Calculations on Pt2GaB2 (space group P21) with DFT-r2SCAN yield a ΔHf of -0.28 eV atom⁻¹. With r2SCAN+rVV10, we obtain for MgPNS₂ (space group P2₁/c, #14) a ΔHf of -0.86 eV atom⁻¹. With DFT-r2SCAN, we obtain for La2YCuO5 (space group P21/m) a ΔHf of -3.16 eV atom⁻¹. Calculations on MoWZrO₇ (space group C2/m, #12) with r2SCAN+rVV10 yield a ΔHf of -2.43 eV atom⁻¹. With r2SCAN+rVV10, we obtain for IrWO5 (space group P-1) a ΔHf of -1.72 eV atom⁻¹. With r2SCAN+rVV10, we obtain for Al2GeSiTe6 (space group P31m) a ΔHf of -0.31 eV atom⁻¹. Calculations on AlInCo₂O₆ (space group P2₁/c, #14) with r2SCAN+U yield a ΔHf of -1.89 eV atom⁻¹. Calculations on Tl₃In₂O₁₀H₅ (space group Pm, #6) with r2SCAN+rVV10 yield a ΔHf of -1.21 eV atom⁻¹. Calculations on Mn(O₂)(OH)₂·4H₂O (space group C2/c, #15) with HSE06+D3 yield a ΔHf of -1.03 eV atom⁻¹. With DFT-r2SCAN, we obtain for VCdCaO₃Te (space group P2₁/m, #11) a ΔHf of -2.22 eV atom⁻¹. With DFT-r2SCAN, we obtain for orthorhombic BaSi2 (space group Pnma) a ΔHf of -0.46 eV atom⁻¹. In experiments on it, the formation enthalpy is -140 kJ/mol (powder, Knudsen effusion vapour pressures). With r2SCAN+rVV10, we obtain for OsSb2O7 (space group Pc) a ΔHf of -1.32 eV atom⁻¹. With DFT-r2SCAN, we obtain for ZnBeSi2N4 (space group I-4) a ΔHf of -1.13 eV atom⁻¹. With DFT-r2SCAN, we obtain for Pd₂Fe (space group Cmcm, #63) (spin-restricted) a ΔHf of 0.54 eV atom⁻¹. With DFT-r2SCAN, we obtain for PdDy₂GeO₆ (space group P1̄, #2) a ΔHf of -2.64 eV atom⁻¹. Calculations on Ge₆AsTe₆Br₃ (space group R3m, #160) with vdW-DF-cx yield a ΔHf of -0.04 eV atom⁻¹.